| Crystal | Symmetry | System | Functional | Remark | Volume [Å³/atom] | expt. |
|---|---|---|---|---|---|---|
| C₁₄H₁₈Br₂N₂Pd | P-1 | 4 GPa | rVV10 | - | 8.6 | C14H18Br2N2Pd (P-1) at ambient pressure: volume = 10.39 Å³/atom (100 K, diffraction) |
| Pb₄Hg₃S₆Se | R3m | - | PET-OMat-S (machine-learned potential) | - | 32.3 | - |
| Fe4Pt2Au3 | Imm2 | - | PET-OMat-S (machine-learned potential) | - | 14.9 | - |
| Al₈N₂P₄SbAs | Amm2 | -2.25% uniaxial strain parallel to [001] | GGA-PBEsol | - | 18.2 | - |
| In₂AlGaSe₆ | R3m | +0.75% uniaxial strain parallel to [11-20] | r2SCAN+D3(BJ) | - | 25.5 | - |
| NiAs-type BaO | P6₃/mmc | -3% (10-10) biaxial strain | PET-MAD-S 1.6 (machine-learned potential) | - | 19.9 | - |
| Sn₅C₄O | Immm | -1.5% (001) biaxial strain | HSE | - | 13.4 | - |
| BaZnO₂ | P4/nmm | - | PET-OMat-S (machine-learned potential) | - | 15.8 | BaZnO2 (P3121): volume = 16.84 Å³/atom (diffraction) |
| Sb | Im-3m | - | PBEsol+SOC | - | 26.0 | Sb (R-3m): volume = 29.96 Å³/atom (4 K, diffraction) |
| MgIn₂SnAs₄ | Aem2 | - | r²SCAN | - | 28.0 | - |
| Ca₄VBi₅O₁₃ | Pm | - | PBE+U | - | 16.0 | - |
| RbLiIrCl₆ | P312 | - | r²SCAN | - | 28.3 | - |
| TaMo₃SSe₇ | Pm | - | rev-vdW-DF2 | - | 20.5 | - |
| Li₂Lu₂Pd₂SiGe | R3m | - | r²SCAN | - | 16.1 | - |
| Nb | Fd-3m | - | r²SCAN | - | 18.7 | Nb (Im-3m): volume = 17.98 Å³/atom (diffraction) |
| PtMo₂Se₂Te₄ | P-6m2 | - | rev-vdW-DF2 | - | 24.9 | - |
| Ti₅Ta | Amm2 | - | r²SCAN | - | 17.5 | - |
| chalcopyrite CdSnAs2 | I-42d | - | r²SCAN | - | 28.4 | - |
| gamma-MoC | P-6m2 | - | HSE | - | 10.1 | - |
| Na₂Cd₂GeSn | P-6m2 | - | SevenNet-l3i5 (machine-learned potential) | - | 24.3 | - |
| NbCoCu₄ | F-43m | +1.5% (001) biaxial strain | r2SCAN+rVV10 | - | 12.3 | - |
| Ag₂AlBSe₄ | I-4 | - | PBE0 | - | 21.8 | - |
| Ir2Mo2Si3Ge | P4mm | - | r²SCAN | - | 13.8 | - |
| Bi6O8S | R-3 | - | MACE-MPA-0 (machine-learned potential) | - | 18.1 | - |
| Mg₂ZnHgTe₄ | Pmm2 | - | r²SCAN | - | 32.8 | - |
| BaSrCa₂As₂O | I4mm | - | r²SCAN | - | 25.9 | - |
| MgAg₂MoSe₄ | I-4 | - | HSE | not the ground state | 26.6 | - |
| K₂Sb₂SSe₃ | P1 | - | GGA-PBEsol | - | 31.2 | - |
| C15 LuNi₂ | - | - | optPBE-vdW | - | 14.9 | volume = 14.81 Å³/atom (diffraction) |
| WMoAs₂Br₂ | P3m1 | +2% (0001) biaxial strain | PET-MAD-S 1.6+D3(BJ) (machine-learned potential) | - | 21.2 | - |
| Ba2Hf13O22 | Cmce | - | PET-OMat-S (machine-learned potential) | - | 13.3 | - |
| HfAl₃C₂N₂ | C2/m | - | GGA-PBEsol | - | 10.2 | - |